Calculated properties

With HSE06 hybrid DFT, we obtain for Ga$_{4}$AlP$_{3}$As$_{2}$ in R3m, #160 (biaxially strained by +3% in the (10$\bar{1}$0) plane, cell otherwise fixed) a theoretical band gap of 1.62 eV.

Calculations on Ir$_{2}$Rh$_{3}$Al$_{5}$ in P4/mmm, #123 with WC yield a theoretical band gap of 0.00 eV.

With GW (G₀W₀@PBE), we obtain for AlB2-type ScB$_{2}$ a theoretical band gap of 0.00 eV. In the lab, it shows a band gap of 0 eV (a metal, no gap).

With DFT-LDA, we obtain for TiRuRhAl in F$\bar{4}$3m, #216 a theoretical band gap of 0.00 eV.

With HSE06 hybrid DFT, we obtain for InCrO$_{2}$ in R$\bar{3}$m, #166 (+1.5% (11$\bar{2}$0) biaxial strain) (remark: doubtful) a theoretical band gap of 0.53 eV.

With evGW@r²SCAN, we obtain for MgTiO$_{3}$ in C2/m, #12 a theoretical band gap of 7.45 eV. Experimentally, MgTiO3 (geikielite, R-3) has a band gap of 3.7 eV.

Calculations on CsHS in P2$_{1}$/m, #11 (biaxially strained by +1% in the (010) plane, cell otherwise fixed) with HSE06 hybrid DFT yield a theoretical band gap of 4.21 eV.

With DFT-LDA, we obtain for LuPd2Sn in Fm-3m a theoretical band gap of 0.00 eV. Experiment gives it a band gap of 0 eV (BiF3 type, a metal, no gap).

With HSE06+D3, we obtain for γ-InSe in R3m, #160 (applied [1$\bar{1}$00]–[11$\bar{2}$0] shear of +2.25%) a theoretical band gap of 1.21 eV. Experiment gives unstrained InSe (γ, R3m) a band gap of 1.26 eV (single crystal, 300 K, direct).

Calculations on CdSiN$_{2}$ in I$\bar{4}$2d, #122 with HSE06 hybrid DFT yield a theoretical band gap of 3.01 eV.

Calculations on ScHfCu4 in P4/mmm (on the lattice of ScHfAu4) with r2SCAN meta-GGA yield a theoretical band gap of 0.00 eV.

Calculations on Y$_{2}$In$_{2}$Se$_{5}$S in Cm, #8 (-4.5% [001] uniaxial strain, lateral dimensions fixed) with HSE06+D3(BJ) yield a theoretical band gap of 1.42 eV.

Calculations on VPt in P4/mmm (+2% uniaxial strain along [001], other dimensions held) with r2SCAN meta-GGA yield a theoretical band gap of 0.00 eV.

With HSE06 hybrid DFT, we obtain for InGa$_{3}$P$_{3}$Sb in P3m1, #156 a theoretical band gap of 0.33 eV.

Calculations on PbBrI in P2$_{1}$/m, #11 (-1% (100) biaxial strain) with HSE06 hybrid DFT yield a theoretical band gap of 3.20 eV.

Calculations on BaCaBiPO$_{6}$ in R3, #146 with HSE06 hybrid DFT yield a theoretical band gap of 4.03 eV.

With PBEsol0, we obtain for α-cristobalite-like CO$_{2}$ a theoretical band gap of 9.65 eV.

Calculations on CrVO4-type GaPO$_{4}$ (in the AlPO$_{4}$ lattice) with SOGGA11 yield a theoretical band gap of 4.11 eV. Experiment gives unstrained GaPO4 (P3121) a band gap of 7.1 eV.

Calculations on SnV$_{3}$C$_{2}$Ge$_{2}$ in Pmm2, #25 with SOGGA yield a theoretical band gap of 0.00 eV.

With r²SCAN+SOC, we obtain for TiAuGa2 in P4/mmm a theoretical band gap of 0.00 eV.

With v2-sregTM, we obtain for In2S3 in R-3c (+3% shear strain between [0001] and [1-100]) a theoretical band gap of 0.96 eV. In experiments on unstrained In2S3 (β, I41/amd), the band gap is 2.0 eV.

Calculations on LaPtNiGa in R3m, #160 with HSE06 hybrid DFT yield a theoretical band gap of 0.00 eV.

With HISS, we obtain for beta′-MoO$_{3}$ (remark: doubtful) a theoretical band gap of 3.33 eV. Experiment gives MoO3 (α) a band gap of 3.0 eV (approximate, reported values vary from 2.7 to 3.2 eV).

Calculations on SrNiSi in P4/nmm, #129 (-1% (001) biaxial strain) with HSE06 hybrid DFT yield a theoretical band gap of 0.00 eV.